Computed values

When Ge1 S1 Tm2 [I4_1/amd, No. 141] is calculated with DFT-r2SCAN, the rigidity modulus is 60 GPa and the Young's modulus (Y) is 145 GPa. We ran DFT-r2SCAN on Ti2Mn3Ge [R-3m] and found that its rigidity modulus is 97 GPa and its Young's modulus (Y) is 217 GPa. We ran DFT-r2SCAN on Al1 B6 V2 [P6/mmm, No. 191] and found that its rigidity modulus is 203 GPa and its Young's modulus (Y) is 475 GPa. When 6-MnP4 is calculated with DFT-r2SCAN, the rigidity modulus is 126 GPa and the Young's modulus (Y) is 294 GPa. We ran r2SCAN+rVV10 on Ag1 Cd23 Hg8 Te32 [P-42m, No. 111] and found that its rigidity modulus is 11 GPa and its Young's modulus (Y) is 31 GPa. When As2 Mn1 Ru1 [Pmn2_1, No. 31] is calculated with DFT-r2SCAN, the rigidity modulus is 62 GPa and the Young's modulus (Y) is 159 GPa. When Co3 Ga4 Li1 [Pmmm, No. 47] is calculated with DFT-r2SCAN, the rigidity modulus is 68 GPa and the Young's modulus (Y) is 173 GPa. We ran r2SCAN+rVV10 on As1 Li1 O4 Zn1 [I-4, No. 82] and found that its rigidity modulus is 22 GPa and its Young's modulus (Y) is 59 GPa. When orthorhombic SiAs2 is calculated with r2SCAN+D4, the rigidity modulus is 17 GPa and the Young's modulus (Y) is 41 GPa. When C16 Zr2Ni [I4/mcm, No. 140] is calculated with DFT-r2SCAN, the rigidity modulus is 18 GPa and the Young's modulus (Y) is 52 GPa. In the lab, Zr2Ni (I4/mcm) shows a Young's modulus of 76.82 GPa (polycrystal, film, nanoindentation). When Fe3Co4Ge [P4/nmm] is calculated with DFT-r2SCAN, the rigidity modulus is 111 GPa and the Young's modulus (Y) is 282 GPa. When Ni2 Tc1 [Immm, No. 71] is calculated with DFT-r2SCAN, the rigidity modulus is 116 GPa and the Young's modulus (Y) is 306 GPa. When C15 CaPt2 [Fd-3m] is calculated with DFT-PBEsol, the rigidity modulus is 68 GPa and the Young's modulus (Y) is 178 GPa. When Ga1 Li1 Mg2 [Fm-3m, No. 225] is calculated with DFT-r2SCAN, the rigidity modulus is 31 GPa and the Young's modulus (Y) is 75 GPa. When Ni2 Se1 [Cmcm, No. 63] is calculated with DFT-r2SCAN, the rigidity modulus is 25 GPa and the Young's modulus (Y) is 60 GPa. We ran r2SCAN+rVV10 on Ga1 Pt1 Sn1 [F-43m, No. 216] and found that its rigidity modulus is 28 GPa and its Young's modulus (Y) is 79 GPa.